With LDA, we obtain for a (001)-oriented surface of rock-salt TiC (17.2 Å slab) a density of states within about 0.2 eV of the Fermi level of 0.142 states/eV per atom.
Calculations on a sheet of Sn3S2Se4 with PBE+D3 (remark: doubtful) yield an electron affinity of 5.2 eV.
With PBEsol, we obtain for a (001)-oriented surface of cubic Fe (Fm-3m, cubic) (5.1 Å slab) (remark: doubtful) a theoretical band gap of 0.0 eV. When bulk Fe (Im-3m) is measured, the band gap is 0 eV (a metal, no gap).
Calculations on a nanosheet of 2H-WS2 (P63/mmc, hexagonal) (5 ML) with LDA yield a cleavage energy of 0.2 J/m².
With PBE+D3(BJ), we obtain for the Si_In defect in monoclinic ordered In0.25Ga0.75Se (P21/m, monoclinic) (1 in every 4 substituted) (remark: doubtful) a net spin moment of the cell of 0.303 μB and a largest spin moment on one atom of 0.026 μB.
With GLLB-SC, we obtain for a (001)-oriented surface of orthorhombic BaCO3 (Pnma, orthorhombic) (13.3 Å slab) a theoretical band gap of 8.0 eV.
Calculations on tetragonal CuZrSiAs (P4/nmm, tetragonal) with LDA yield a density of states within about 0.4 eV of the Fermi level of 0.195 states/eV per atom.
With PBE, we obtain for a (111)-oriented surface of β-Pd3Mg (4.5 Å slab) (remark: doubtful: it includes the strain energy of another functional's geometry) a surface energy of 1.2 J/m².
With PBEsol, we obtain for a film with its surfaces parallel to the (110) planes of AgSc (thickness ≈ 10 Å, Mg substituted for the outermost Sc) a density of states within about 0.2 eV of the Fermi level of 0.603 states/eV per atom.
With PBEsol, we obtain for a (11-20)-oriented surface of hexagonal NbTiN2 (P-6m2, hexagonal) (7.3 Å slab) a surface energy of 2.9 J/m².
Calculations on a nanosheet of Td-WTe2 (3 ML) with PBE+D3(BJ) yield a work function of 4.3 eV. Measurements on WTe2 (Pmn21) find a work function of 4.9 eV ((001) face, laser ARPES).
Calculations on the Al_Co^0 defect in cubic AlCoMn2 (F-43m, cubic) (cell size N_atoms = 32) with PBE (remark: doubtful: the moment doesn't fit the electron count, so bands are partly filled on this k-mesh) yield a net spin moment of the cell of 53.69 μB and a largest spin moment on one atom of 3.039 μB.